First-principles data

According to DFT-LDA, Al6P2As3Sb [P-4m2] has an average volume per atom of 22.4 A^3/atom.
According to MACE-MPA-0 (machine-learned potential), TiMo [Imma] has an average volume per atom of 16.0 A^3/atom.
According to rev-vdW-DF2, h-boron nitride [P63/mmc] (+2.4% uniaxial strain along [1-100]) has an average volume per atom of 9.1 A^3/atom. Experimentally, unstrained BN (P63/mmc) has a volume of 9.04 Å³/atom (diffraction).
At the HSE06 hybrid DFT level, Sr2LaTaO6 [R-3] shows an average volume per atom of 15.2 A^3/atom.
At the HSE06 hybrid DFT level, MgHg2Te3 [Cm] shows an average volume per atom of 34.8 A^3/atom.
According to LAK, IrIn2 [P4/mmm] has an average volume per atom of 21.6 A^3/atom.
At the BEEF-vdW level, SrPt5 [P6/mmm] shows an average volume per atom of 19.5 A^3/atom. Experiment gives it a volume of 18.35 Å³/atom (diffraction).
According to PET-OMat-S (machine-learned potential), h-BN-type ZnO [P63/mmc] has an average volume per atom of 11.9 A^3/atom. In experiments on ZnO (P63mc), the volume is 11.90 Å³/atom (298 K, diffraction).
According to optB88-vdW, 2H-WS2 [P63/mmc] has an average volume per atom of 18.3 A^3/atom. Experimentally, it has a volume of 17.68 Å³/atom (diffraction).
According to LAK, dhcp Pd [P63/mmc] (+1.6% uniaxial strain along [11-20]) has an average volume per atom of 16.4 A^3/atom. When unstrained Pd (Fm-3m) is measured, the volume is 14.71 Å³/atom (diffraction).
According to BLYP, Rh2In2Sn [P-3m1] (+3% biaxial strain in the (0001) plane) has an average volume per atom of 22.3 A^3/atom.
At the r2SCAN+rVV10 level, Zr4PtCu [Cmmm] shows an average volume per atom of 19.5 A^3/atom.
According to DFT (PBEsol), InSbSe4 [C2/m] has an average volume per atom of 24.3 A^3/atom.
According to N12, Ta5WN6 [P-6] has an average volume per atom of 11.0 A^3/atom.
At the rev-vdW-DF2 level, BaCu [R-3m] shows an average volume per atom of 34.4 A^3/atom.
According to r2SCAN+rVV10, CuGa3P2Se2 [P-4m2] has an average volume per atom of 20.8 A^3/atom.
According to PET-OMAD-S (machine-learned potential), Au2Al2Se3Te [C2] (at 2 GPa) (remark: doubtful: it relaxed to a cell whose proportions differ from the given one's by over 8%) has an average volume per atom of 23.0 A^3/atom.
At the DFT (PBEsol) level, In2GaAlN4 [R3m] shows an average volume per atom of 13.1 A^3/atom.
According to MACE-MPA-0 (machine-learned potential), Pb5S2SeTe2 [C2/m] has an average volume per atom of 31.1 A^3/atom.
According to PET-OMat-S (machine-learned potential), KMnTe2 [I-4m2] has an average volume per atom of 33.3 A^3/atom.
According to r2SCAN meta-GGA, TlRbBi2S4 [C2] has an average volume per atom of 31.5 A^3/atom.
At the PET-OMat-S+D3(BJ) (machine-learned potential) level, AcRhH6 [R-3m] (-3% biaxial strain in the (0001) plane) shows an average volume per atom of 8.9 A^3/atom.
According to DFT (PBEsol), potassium phosphide [P63/mmc] has an average volume per atom of 34.3 A^3/atom.
At the MS-PBEl level, Ir3Al5 [P2/m] shows an average volume per atom of 15.7 A^3/atom.
According to DFT (PBEsol), La6N4SeS [C2/m] has an average volume per atom of 20.4 A^3/atom.
At the SG4 level, stannite copper zinc germanium selenide (-3.6% uniaxial strain along [100]) shows an average volume per atom of 21.2 A^3/atom. In experiments on unstrained Cu2ZnGeSe4 (I-42m), the volume is 21.73 Å³/atom (diffraction).
According to HSE06 hybrid DFT, MoRu3 [P63/mmc] has an average volume per atom of 13.7 A^3/atom.
According to r2SCAN meta-GGA, PdSe2 [Pbca] (+2% uniaxial strain along [100]) has an average volume per atom of 20.2 A^3/atom. Experimentally, unstrained PdSe2 (Pbca) has a volume of 21.20 Å³/atom (diffraction).
At the r2SCAN+D3(BJ) level, MgCd2S3 [Cmc21] shows an average volume per atom of 24.1 A^3/atom.
According to DFT (PBEsol), Ge3Pb3C2 [Pmm2] has an average volume per atom of 21.0 A^3/atom.
At the DFT (PBEsol) level, LiYPdGe [F-43m] shows an average volume per atom of 16.7 A^3/atom.
At the MACE-MPA-0 (machine-learned potential) level, HfZr2B6 [P6/mmm] shows an average volume per atom of 10.3 A^3/atom.